Simulation summary

compound	symmetry	case	theory	remark	result	experimental value
CoFe3Ni4	P4/mmm	applied [100]–[001] shear of +3%	r2SCAN	-	mean density of states in a window of roughly ±0.2 eV centred on EF 0.598 states/eV per atom; spin polarization P close to the Fermi level -59.40 %; maximum spin magnetic moment on a single atom 3.026 Bohr magnetons	-
Li2HgGeS2Se2	Fmm2	+2% biaxial strain in the (001) plane	PBEsol	-	electron band mass 0.16 m0	-
Mn3Co4Ge	Cmcm	-	PET-OMat-S (machine-learned potential)	-	Hill shear modulus 96.73 GPa; E_VRH 252.4 GPa; maximum phonon frequency at Γ (simulation cell) 301.0 cm⁻¹; E − E(I4/mmm ordering) 4.491 meV per atom; ν_VRH 0.305; isotropic aggregate VP 6.374 km/s	-
VWO5	Cm	-	PET-OMat-S (machine-learned potential)	-	bulk elastic modulus 148 GPa	-
Zr2CoNiSi2	C2/m	ε_[100] = -0.75%, uniaxial	PET-OMat-S (machine-learned potential)	-	strain energy 0.691 meV per atom; uniaxial stress (+ tensile, − compressive) -1.894 GPa	-
TiRh	Pmma	-	r2SCAN	-	volume 14.7 Å³ per atom	TiRh (P4/mmm): volume = 14.60 Å³/atom (diffraction)
C6N6O3	P21	+2.25% (001) biaxial strain, out-of-plane dimension fixed	r²SCAN+D3(BJ)	doubtful	orientationally averaged effective hole mass (harmonic average) 6.609 m0	-
TiNb3CN3	R3m	-	MVS	-	calculated VBM–CBM gap 0.00 eV	-
Rb3AlF6	I4/m	-	M06-SX	doubtful	orientationally averaged effective hole mass (harmonic average) 7.908 m0	-
NbPtTe4	P2/m	-	rev-vdW-DF2	-	mean density of states in a window of roughly ±0.2 eV centred on EF 0.679 states/eV per atom	-
Fe2Pd3Ni3	Pm	(001)-plane biaxial strain: +1.5%	EAM (force field)	-	volume 13.0 Å³ per atom	-
Rh3Ni3Ag2Al8	P4/mmm	-	PBEsol	-	bulk elastic modulus 165 GPa	-
CaCuAuSn2	P2/c	-	PBEsol	-	E_form -0.43 eV/atom	-
AgInGeS4	I-4	-	HSE06	-	calculated VBM–CBM gap 2.78 eV	-
Sc4PtCu2Ga	R-3m	-	PBEsol	-	bulk elastic modulus 107 GPa	-
Y6Cu6InGe2	C2/m	-	r2SCAN	-	a 8.287 angstrom; b 13.43 angstrom; cell parameter along the c axis 5.514 angstrom; mass per unit volume 6.447 g/cc; average nearest-neighbor distance 2.688 angstrom; cell angle beta (conventional cell) 99.57 °	-